DFT results

| Formula | Symmetry | Case | Functional | Remark | Result | lab value |
|---|---|---|---|---|---|---|
| Ag2HgSnSe4 | Pmn21 | +2% strain applied along the [001] axis | DFT-HSE06 | - | calculated lowest direct bandgap 0.448 eV | - |
| Ca2TaCo4Si3 | P-4m2 | - | MS-B86bl | - | ΔEf -0.35 eV atom⁻¹ | - |
| Ag2HfSeO6 | Fm-3m | on the lattice of Ag2HfTeO6 | DFT-HSE06 | - | calculated lowest direct bandgap 2.497 eV; reciprocal of the direction-averaged inverse hole effective mass 1.926 m_0 | - |
| Mn3Ge | Pm-3m | -3% uniaxial strain along [001] | DFT-r2SCAN | doubtful | average volume per atom 13.4 Å³/atom | - |
| Na3PuO4 | Fmmm | (001) plane strained biaxially by +1.2% | DFT-PBEsol | doubtful | calculated energy band gap 0.00 eV | - |
| TaNbPtCo3 | R3m | - | DFT-PBEsol | - | density of electronic states g(E) within roughly 0.2 eV on either side of the Fermi level 1.408 states/eV per atom | - |
| Tl2LiMnH6 | P-3m1 | at 6 GPa | PBEsol+DMFT | - | maximum long-time d-shell magnetic moment in the paramagnetic phase 1.912 Bohr magnetons; maximum instantaneous local moment of a d shell 2.370 Bohr magnetons; effective mass enhancement 4.593 | - |
| GeC | P-4m2 | - | DFT-PBEsol | doubtful: it relaxed to a cell whose proportions differ from the given one's by over 8% | ΔEf 1.00 eV atom⁻¹ | - |
| Fe4PdMn4 | I4/mmm | - | SevenNet-l3i5 (machine-learned potential) | - | ΔEf -0.01 eV atom⁻¹ | - |
| Ba2SrSb2 | P-3m1 | - | EV93 | - | reciprocal of the direction-averaged inverse hole effective mass 0.335 m_0 | - |
| Co3Al2 | R-3m | +0.8% strain applied along the [0001] axis | EAM (force field) | - | energy relative to the unstrained structure 0.297 meV/atom; uniaxial stress σ (positive in tension) 0.842 GPa | - |
| Pb2H3I | P-3m1 | - | v2-sregTM | - | density of electronic states g(E) within roughly 0.2 eV on either side of the Fermi level 0.030 states/eV per atom | - |
| CeY3Rh4P4 | C2 | +1% biaxial strain in the (001) plane | DFT-r2SCAN | - | distance from Rh to its farthest first-shell neighbor 2.375 Å; strain along the (001) plane normal -1.082 % | - |
| In2STe2 | Imm2 | - | mBEEF | - | calculated energy band gap 1.57 eV | - |
| Cs2HfCl4Br2 | C2/m | - | DFT-r2SCAN | - | ΔEf -2.23 eV atom⁻¹ | - |
| Sc2InSe | R-3m | - | DFT-PBEsol | - | ΔEf -1.05 eV atom⁻¹ | - |
| Sc3Au4 | I4/mmm | in the Sc3Cu4 lattice | DFT (LDA) | - | density of electronic states g(E) within roughly 0.2 eV on either side of the Fermi level 0.967 states/eV per atom | - |
| B1-MoN | Fm-3m | - | WC | - | density of electronic states g(E) within roughly 0.4 eV on either side of the Fermi level 0.817 states/eV per atom | - |
| TiFePd2 | I4/mmm | - | DFT-r2SCAN | doubtful | average volume per atom 14.3 Å³/atom | - |
| Ga2SSeTe | Pm | - | PET-OMat-S+D3(BJ) (machine-learned potential) | - | softest optical mode frequency at q = 0 (negative if unstable) 19.83 cm-1 | - |
| Ba2FeMoO6 | P4/mmm | - | vdW-DF | - | magnetic moment 0.36 μB per atom | Ba2FeMoO6 (Fm-3m): saturation moment per atom = 0.36 μB (powder, SQUID magnetometry) |
| Au5GaP | P4/mmm | - | DFT-HSE06 | - | B0 116 GPa | - |
| Cs2Rb2KCuSb2 | R-3m | (10-10) biaxial strain, ε∥ = +2%, ε⊥ = 0 | DFT-PBEsol | doubtful | reciprocal of the direction-averaged inverse hole effective mass 1.427 m_0 | - |
| MgHf3Pt2 | P4/mmm | - | DFT-PBEsol | - | average volume per atom 18.4 Å³/atom | - |